DFT results

compound, space group, system, theory, remark, result, observed
Mg2AgH5, Cmcm, -, PBE0-1/3, -, lowest Γ-point phonon frequency excluding acoustic modes (imaginary reported as negative) -340.9 cm⁻¹, -
Ca1 O10 Sr1 Ti4, P1, (100)-plane biaxial strain: -3%, PET-MAD-S 1.6 (machine-learned potential), -, energy relative to the unstrained structure 13.99 meV/atom; mean in-plane normal stress in the tension-positive convention -6.006 GPa, -
F3 Mn1, C2/c, "spiral order, spins rotating in 90° steps", WC, -, computed E_gap 0.0 eV, -
Ga2 In2 N1 Sb3, R-3m, -, SevenNet-0 (machine-learned potential), -, elastic stiffness coefficient c11 69.69 GPa; elastic stiffness coefficient c12 52.07 GPa; elastic stiffness coefficient c13 47.49 GPa; elastic stiffness coefficient c33 57.59 GPa; elastic stiffness coefficient c44 8.42 GPa, -
Br1 Cl1 H4 Hg2 N2, Pmm2, (001)-plane biaxial strain: -1.2%, DD-r²SCANH, -, computed E_gap 4.5 eV, -
InAl4P4As, R3m, -, r2SCAN, -, CBM effective mass 0.34 m_e, -
Ge1 Pb4 Te5, I4, -, LDA, doubtful: it includes the strain energy of another functional's geometry, formation energy -0.3 eV atom⁻¹, -
ScZr2NbC4, Cmmm, -, PET-OMAD-S (machine-learned potential), -, relative energy vs. P2/m ordering -7.095 meV/atom, -
Al3 Ti2 W1, Amm2, -, PBEsol, -, density of electronic states g(E) within roughly 0.2 eV on either side of the Fermi level 0.692 states/eV per atom, -
NpNi2Pb2, I4/mmm, -, r2SCAN, -, formation energy 0.0 eV atom⁻¹, -
Xe, P6₃/mmc, at p = 6 GPa, GLLB-SC, -, hole effective mass (harmonic mean over directions) 0.868 m_e, -
Nb2Cu, P63/mmc, -, PET-OMat-S (machine-learned potential), -, cell volume per atom 16 Å^3/atom, -
Bi1 Cu4 Sb1 Sn2, F222, -, PBEsol, doubtful: the cell's symmetry or starting geometry may have kept it from a lower structure, length of lattice vector c 10.75 Å, -
Cr1 Cu1 Ga2 Ir2 V2, P-4m2, -, PBEsol, -, mass density 11.72 g/cm3; average distance from each atom to its closest neighbor 2.533 Å; unit-cell edge length a 4.173 Å; length of lattice vector c 6.030 Å; average of the 8 shortest interatomic distances from the V site 2.575 Å, -
Ti6PdIn, Pm-3, at 1.5 GPa, AM05, -, cell volume per atom 16 Å^3/atom, -
Ga1 K1 S4 Si1, I-4, -, SevenNet-l3i5 (machine-learned potential), -, cell volume per atom 26 Å^3/atom, -
GaBiTe, Pnma, -, PET-OMat-S (machine-learned potential), doubtful: it relaxed to a cell whose proportions differ from the given one's by over 8%, cell volume per atom 33 Å^3/atom, -
Al3 As2 In1 P2, R3m, -, GAM, -, cell volume per atom 24 Å^3/atom, -
Ag3 Cl6 Rb1, Cmmm, -, r2SCAN, -, density of electronic states g(E) within roughly 0.2 eV on either side of the Fermi level 0.380 states/eV per atom, -
PbZn2O3, Immm, -, r2SCAN, -, cell volume per atom 13 Å^3/atom, -
C₁₀H₆Ga₂F₄N₄, C2/m, -, HSE06+D3, -, cell volume per atom 12 Å^3/atom, -
Ni5Co2Pt4, Cm, -, PBEsol, -, cell volume per atom 12 Å^3/atom, -
Ge2 Ta1, Fddd, -, PET-OMAD-S (machine-learned potential), -, formation energy -0.1 eV atom⁻¹, -
Cu6 Ge1 Se8 W1, F-43m, -, r2SCAN, doubtful: the gap is so narrow that the bands may be inverted, hole effective mass (harmonic mean over directions) 0.229 m_e, -
Al1 Ga1 Sb5 Tl3, Imm2, -, PET-MAD-S 1.6 (machine-learned potential), without LO-TO splitting, ω_max(Γ) 308 cm⁻¹, -
C₆H₃F₃, C2/c, at p = 3 GPa, rVV10, -, cell volume per atom 9 Å^3/atom, "C6H3F3 (C2/c) at ambient pressure: volume 11.65 Å³/atom (233 K, diffraction)"
C₁₄H₁₂CoN₂O₁₀, P-1, at p = 4 GPa, r²SCAN+rVV10, -, cell volume per atom 8 Å^3/atom, "C14H12CoN2O10 (P-1) at ambient pressure: volume 9.77 Å³/atom (293 K, diffraction)"
SrRhO6I, P312, -, PBEsol, -, CBM effective mass 1.12 m_e, -
Sn3Pb3Se2Te4, Cm, -, rev-vdW-DF2, doubtful: the gap is so narrow that the bands may be inverted, CBM effective mass 0.11 m_e, -
Ca2 N3 Nb1, C2/c, (010)-plane biaxial strain: -3%, vdW-DF-cx, -, computed lowest direct band-gap energy E_dir 2.276 eV, -
Ge1 In1 Mn1, I4mm, -, SCAN+rVV10, -, density of electronic states g(E) within roughly 0.2 eV on either side of the Fermi level 0.617 states/eV per atom; mean Fermi speed 6.056 10⁵ m/s; spin polarization near E_F -50.13 %; largest atomic spin magnetic moment 3.474 μB, -
C26H12Br4FeO2S12, C2/c, "+2% biaxial strain in the (001) plane, other dimensions held", LDA, -, density of electronic states g(E) within roughly 0.4 eV on either side of the Fermi level 0.100 states/eV per atom; spin polarization near E_F -34.08 %; largest atomic spin magnetic moment 3.591 μB, -